rhombohedral SmSeF [R$\bar{3}$m, rhombohedral] was studied in r2SCAN, where its calculated energy band gap equals 0.25 eV.
Within HSE06, δ-tungsten mononitride (+4.5% strain applied along the [0001] axis) is found to have a cell volume per atom of 10.2 Å3/atom. Experimentally, unstrained WN (P-6m2) has a volume of 10.23 Å³/atom (diffraction).
VCu6In [P4/mmm] (on the lattice of VPd6In) was studied in PBEsol, where its bulk elastic modulus equals 62 GPa.
Within r2SCAN, rhombohedral YIn$_3$AlN$_5$ [R3m, rhombohedral] is found to have a cell volume per atom of 15.1 Å3/atom.